DFT results

monoclinic ordered Mg0.5Cd0.25Zn0.25S in Pm (+2.25% biaxial strain in the (010) plane) was studied in PET-OMAD-S (machine-learned potential), where its strain energy equals 7.087 meV/atom and its average in-plane stress (tensile positive) equals 2.251 GPa.

Within optB88-vdW, tetragonal YNbCu2Si4 in P4mm is found to have a density of electronic states g(E) within roughly 0.2 eV on either side of the Fermi level of 0.313 states/eV per atom.

Within GGA-PBEsol, rhombohedral Si7Ge3Sn4 in R3m is found to have a formation energy from the elements of 0.1 eV atom⁻¹.

L10 AuAg in P4/mmm (-3% uniaxial strain along [100]) was studied in GGA-PBE, where its theoretical energy gap equals 0.0 eV.

hexagonal Ga2ScN3 in P6_3mc (+2.4% uniaxial strain along [11-20]) was studied in GGA-PBE, where its strain energy equals 4.608 meV/atom and its uniaxial tensile stress (negative in compression) equals 4.753 GPa.

Within GGA-PBE, beta-tritin tetranitride in P6_3/m is found to have a bulk elastic modulus of 106 GPa. When Sn3N4 (γ, spinel, Fd-3m) is measured, the bulk modulus is 149 GPa (equation of state).

Within GGA-PBEsol, BaZrGe2 in Pmn21 (-2% uniaxial strain along [010]) is found to have a V/N of 24 Å³ per atom.

Within rSCAN, Nb2AsP in Imm2 (remark: doubtful) is found to have a density of electronic states g(E) within roughly 0.2 eV on either side of the Fermi level of 0.155 states/eV per atom and a mean Fermi velocity ⟨vF⟩ of 3.311 10⁵ m/s.

Within GGA-PBEsol, rhombohedral RbLaS2 in R-3m (+0.8% uniaxial strain along [0001]) is found to have a total (electronic + ionic) dielectric constant of 13.

InGaAlP3 in Imm2 was studied in PET-OMAD-S (machine-learned potential), where its bulk elastic modulus equals 75 GPa.

hexagonal cadmium(II) telluride in P6_3mc (+0.8% biaxial strain in the (0001) plane) was studied in SevenNet-l3i5+D3(BJ) (machine-learned potential), where its strain energy equals 0.860 meV/atom and its average in-plane stress (tensile positive) equals 0.491 GPa.

rhombohedral Al3Ga3WO12 in R3 was studied in GGA-PBE, where its V/N equals 10 Å³ per atom.

rhombohedral ScIn2GaO6 in R3 (+1.5% biaxial strain in the (0001) plane) was studied in GGA-PBE, where its perpendicular strain ε⊥ along the (0001) normal equals -1.307 %.

Within SevenNet-0 (machine-learned potential), monoclinic Pt3NiSi4 in Pm is found to have a Voigt–Reuss–Hill shear modulus of 34.65 GPa and an aggregate Young's modulus Y (VRH) of 97.07 GPa.

Within vdW-DF, cubic ordered Na0.75Li0.25Br in P-43m is found to have a V/N of 34 Å³ per atom.

Within HSEsol, orthorhombic perovskite barium metatitanate (-3% biaxial strain in the (010) plane) is found to have a theoretical energy gap of 3.7 eV. Measurements on unstrained BaTiO3 (P4mm) find a band gap of 3.15 eV.

TaNb3N4 in P3m1 (at 9 GPa) was studied in LDA, where its density of electronic states g(E) within roughly 0.2 eV on either side of the Fermi level equals 0.518 states/eV per atom.

tetragonal SiHfCN in P4/mmm was studied in MACE-MPA-0 (machine-learned potential), where its bulk elastic modulus equals 225 GPa.

monoclinic Ta2W3S5Se5 in Cm was studied in PET-OMAD-S (machine-learned potential) (remark: doubtful: it includes the strain energy of another functional's geometry), where its formation energy from the elements equals -0.8 eV atom⁻¹.

Within GGA-PBEsol, PtNiCo3 in P3m1 (on the lattice of PtNiAl3) is found to have a mean nearest-neighbour (NN) spacing of 2.464 angstrom and an average first-shell bond length around the Co site of 2.641 angstrom.

Within HSEsol, TiSiO4 in Cmmm (-0.75% biaxial strain in the (001) plane) is found to have a theoretical minimum direct energy gap of 2.603 eV.

Within GGA-PBEsol, cubic HfNiGe in F-43m (+2% biaxial strain in the (001) plane, other dimensions held) is found to have a minimum optical phonon frequency ω_min at the Γ point (imaginary modes negative) of 181.0 cm^-1.

orthorhombic ordered AlP0.4As0.6 in Imm2 was studied in r²SCAN (remark: doubtful), where its electron effective mass equals 0.32 m0.

tetragonal BaMn2Bi2 in I4/mmm (on the lattice of BaMn2Sb2) was studied in SCAN, where its density of electronic states g(E) within roughly 0.2 eV on either side of the Fermi level equals 0.748 states/eV per atom, its spin polarization around the Fermi energy equals -44.56 % and its largest atomic spin magnetic moment equals 3.904 Bohr magnetons. In the lab, unstrained BaMn2Bi2 (ThCr2Si2-type, I4/mmm) shows an ordered moment of 3.83 μB (single crystal, for Mn, 4 K, single-crystal neutron diffraction).